DFT results

* GeCrTe3, Al incorporated on the Cr sublattice (Al_Cr) in a sheet, 1 out of 6: rSCAN electron affinity (EA) 4.50 eV
* trigonal Bi7AsSe4 (space group P3m1), neutral vacant Se site (Va_Se) (site 1 of 4), 36-atom simulation cell: PBE (remark: doubtful) density of states within about 0.4 eV of the Fermi energy 0.340 states/eV per atom
* trigonal calcium magnesium antimonide (CaMg2Sb2) (space group P-3m1): PBE+D3 computed Eg 0.81 eV
* WSeTe (space group R3m), sheet, 4 layers: r2SCAN+D3(BJ) (remark: doubtful: the smearing may have much effect on the result) IP 3.30 eV
* AlB3N4 (space group Pm), neutral N vacancy (site 1 of 4), 32-atom cell: LDA total magnetization of the cell 0.999 μB, maximum local spin moment 0.051 μB
* monoclinic ordered Sc0.5Al0.25Ga0.25N (space group Cm): PBE vL (polycrystal) 8.654 km s⁻¹, polycrystalline shear wave velocity 5.042 km s⁻¹, elastic-constant Debye temperature TD 762.2 K
* cubic ordered Cs0.5Rb0.5CdBr3 (space group Fm-3m): r2SCAN compression modulus 30 GPa
* trigonal ordered Ge0.625Si0.375 (space group P3m1): HSE06@PBE computed maximum bandgap in the neighbourhood of the Fermi energy 0.725 eV, computed E_gap (HOMO-LUMO) 0.725 eV
* monoclinic palladium tin lead germanide (Pd4SnPbGe2) (space group Cc): PET-OMAD-S (machine-learned potential) polycrystalline shear wave velocity 1.891 km s⁻¹, elastic-constant Debye temperature TD 242.7 K
* phenacite-type germanium nitride, neutral vacant N site (Va_N) (site 2 of 2), 28-atom supercell, N-rich conditions: PET-OMat-S+D3(BJ) (machine-learned potential) formation energy E_f 2.59 eV
* diamond cubic Si (space group Fd-3m), (001) surface, 5.4 Å film, hydrogen-capped: r2SCAN computed Eg 2.26 eV; vs experiment: bulk Si (crystalline, Fd-3m): band gap = 1.1 eV
* trigonal Ru-Rh compound Ru7Rh3 (space group P3m1): PBEsol formation energy from the elements 0.00 eV per atom
* trigonal ordered Sn0.125Si0.375Ge0.5 (space group P3m1), neutral vacant Si site (Va_Si) (next to 4 Si), 32-atom cell, chemical potentials of the pure elements: PBE formation energy E_f 2.26 eV
* monoclinic ordered Sc0.75In0.25N(010) (space group C2/m), thickness t = 8.0 Å: PET-OMAD-S+D3(BJ) (machine-learned potential) surface formation energy 3.20 J/m2
* monoclinic lithium silver cobalt oxide (LiAgCo2O4) (space group C2/m), (010) surface, thickness t = 7.1 Å: PBEsol WF 4.28 eV
* tetragonal potassium lanthanum titanium oxide (KLaTi2O6) (space group I-42m): PBEsol (remark: doubtful) harmonic mean of the directional hole effective masses 1.179 m_e
* rhombohedral ordered In0.5Ga0.5Se0.5Te0.5 (space group R3m), 2D sheet, 1L: r2SCAN (remark: doubtful) IP 6.09 eV
* Sc-Cd compound ScCd3, film, in (0001) orientation,, ~10 Å thick, outermost Cd replaced by Ag: PBEsol WF 3.87 eV
* indium nitride, neutral vacant In site (Va_In), 36-atom supercell, N-rich conditions: PET-OMat-S (machine-learned potential) formation energy E_f 6.14 eV
* TaWSSe3 (space group P3m1), neutral W-on-Se antisite (site 1 of 3), 24-atom cell, from the pure elements: PET-OMat-S (machine-learned potential) (remark: doubtful: it includes the strain energy of another functional's geometry) formation energy E_f 4.79 eV
* orthorhombic cesium tin lead iodide (Cs2SnPbI6) (space group Pmn2_1): PBE0 computed Eg 3.57 eV; vs experiment: Cs2SnPbI6 (alloy, Pnma): band gap = 1.35 eV (film, optical absorption onset)
* B1 cerium monosulfide(110), thickness t = 7.9 Å: WC WF 2.15 eV; vs experiment: CeS (phase not stated): work function = 3.95 eV (1700 K, thermionic emission)
* monoclinic ordered CuIn0.25Ga0.75O2 (space group P2/m), neutral vacant Cu site (Va_Cu) (site 1 of 2), 32-atom simulation cell: r2SCAN maximum local spin moment 0.153 μB
* trigonal hafnium tungsten carbide (HfWC) (space group P3m1), (11-20) surface, thickness t = 4.6 Å: PBEsol mean NN distance 2.086 Å, film thickness (nucleus to nucleus) 3.141 Å, min. internuclear distance 2.007 Å
* Hf3ZrN4 (space group Pm-3m), C substituting for N (next to 6 Hf), 12.5% C: PBE unit cell dimension a 4.565 Å, average of the 6 shortest interatomic distances from the doping site 2.260 Å, relative change in volume per atom 1.027 %
* trigonal LiAg2Cl2Br (space group P3m1): HSE06 computed lowest direct band-gap energy E_dir 3.116 eV
* HfZr4N5 (space group C2/m), O substituting for N (site 2 of 3), 1 in 15: PBE (remark: doubtful: it includes the strain energy of another functional's geometry) ΔE_sub -1.43 eV
* gamma-tungsten trioxide: HSE06 computed maximum bandgap in the neighbourhood of the Fermi energy 2.391 eV, computed E_gap (HOMO-LUMO) 2.391 eV; vs experiment: band gap = 2.7 eV (indirect)
* tetragonal Mg-Ag compound MgAg3 (space group I4/mmm): LDA density of states within about 0.4 eV of the Fermi energy 0.278 states/eV per atom
* Hf2TiN3 (space group I4/mmm), Sn substituting for Hf, 1 in 10: PBE unit cell dimension a 3.164 Å, cell length c 13.46 Å, average of the 6 shortest interatomic distances from the doping site 2.237 Å, relative change in volume per atom 1.025 %
* rhombohedral silica (space group R32), Ga incorporated on the Si sublattice (Ga_Si), 1 out of 9: PBE total magnetization of the cell 1.001 μB, maximum local spin moment 0.173 μB
* AlBN2 (space group P3m1), (11-20) surface, 5.7 Å film: PBEsol computed lowest direct band-gap energy E_dir 2.335 eV